First-principles data

* Sr2ZrNbO6 [I4/m]: MACE-MPA-0 (machine-learned potential) heat of formation -3.1 eV/atom
* KMgSb [No. 129], (001)-plane biaxial strain: -3%: PW91 (remark: doubtful) harmonic average of the effective mass of holes over crystal directions 0.486 m0
* HfO6Si2 [No. 21]: DFT-PBE a 5.239 angstrom, lattice parameter b 9.943 angstrom, length of lattice vector c 6.047 angstrom, ρ 3.486 g/cc, average nearest-neighbour interatomic distance 1.673 angstrom, distance from hafnium to the closest atom in its first coordination shell 1.954 angstrom
* O8Si2SnZr [No. 71], (001)-plane biaxial strain: -4.5%: CHGNet 0.3.0 (machine-learned potential) energy relative to the unstrained structure 94.54 meV/atom, mean in-plane stress σ∥ (positive = tensile) -35.34 GPa
* WVO4 [P21/c], -1.6% biaxial strain in the (010) plane: DFT-PBE density of states N(E) averaged over approximately EF ± 0.4 eV 0.574 states/eV per atom, spin polarization near EF 19.70 %, highest spin magnetic moment among all atomic sites 1.671 μB, energy relative to the unstrained structure 3.589 meV/atom, mean in-plane stress σ∥ (positive = tensile) -2.768 GPa
* Hf2N2O [I4/mmm]: DFT-r2SCAN (remark: doubtful) average electron effective mass 0.34 m0
* rock-salt LiBr [Fm-3m]: DFT-PBEsol (remark: without LO-TO splitting) maximum zone-center phonon frequency (no LO-TO splitting) 181 cm⁻¹; vs measured: LiBr (Fm-3m): highest zone-centre phonon 170 cm⁻¹ (film, far-infrared transmission)
* Bi3Ni4Sb [No. 164], P-3m1 atomic arrangement with 25% mixed pairs: DFT-PBEsol atomic volume 18 Å³/atom
* AgGeLiO3 [No. 25]: DFT-PBE atomic volume 14 Å³/atom
* CoNi2Pt2Si4 [No. 156], under uniaxial strain of +1% in the [0001] direction: SevenNet-0 (machine-learned potential) energy relative to the unstrained structure 0.696 meV/atom, axial stress under uniaxial loading (tensile positive) 1.557 GPa
* O4TiV [No. 26], (001)-plane biaxial strain: +1%: MACE-MPA-0 (machine-learned potential) energy relative to the unstrained structure -0.633 meV/atom, mean in-plane stress σ∥ (positive = tensile) 1.309 GPa
* beta-tin silicon [No. 141]: SCC-DFTB (tight binding) atomic volume 17 Å³/atom; vs measured: Si (Fd-3m): volume 20.02 Å³/atom (298 K, diffraction)
* AsGa4P3 [No. 38]: PET-MAD-S 1.6 (machine-learned potential) atomic volume 21 Å³/atom
* Bi2Sn2O7 [Fd-3m], on the lattice of Bi2Ru2O7: DFT (LDA) harmonic average of the effective mass of holes over crystal directions 2.700 m0
* Ba2S6TiZr [No. 164], (11-20)-plane biaxial strain: -1.2%: DFT-PBEsol energy relative to the unstrained structure 2.353 meV/atom, mean in-plane stress σ∥ (positive = tensile) -1.120 GPa
* MgO3Zn2 [No. 156], P3m1 atomic arrangement with 17% mixed pairs: DFT-PBEsol calculated VBM–CBM gap 1.1 eV; vs measured: MgO3Zn2 (alloy, P63mc): band gap 3.99 eV (film, optical transmission)
* Cu3Au-type Pt3Sc: DFT-PBE density of states N(E) averaged over approximately EF ± 0.2 eV 0.709 states/eV per atom, mean magnitude of the group velocity on the Fermi surface 3.773 10⁵ m/s
* Ag2CaO2 [No. 15]: DFT-PBE Ca-site bond length averaged over the 4 nearest neighbours 2.275 angstrom
* Y2GeSiO7 [Cm], +2% biaxial strain in the (001) plane: MACE-MPA-0 (machine-learned potential) energy relative to the unstrained structure 5.836 meV/atom, mean in-plane stress σ∥ (positive = tensile) 3.370 GPa
* CrTaNb4N6 [P3m1]: DFT (LDA) net magnetization 0.0 μB per atom
* GeSi3O8 [C2/m], -3% biaxial strain in the (100) plane: rigid-ion Morse (force field) atomic volume 8 Å³/atom
* gallium selenide, isolated sheet, uniaxially strained by -0.5% along a shortest lattice vector: DFT-PBE ionisation energy 5.8 eV
* Al4As2PSb [No. 8]: DFT-PBE average electron effective mass 0.14 m0
* Ge4SSe3 [No. 6], with the lattice vectors of Sn4SSe3: GW (G0W0@PBE) calculated minimum direct band gap 1.515 eV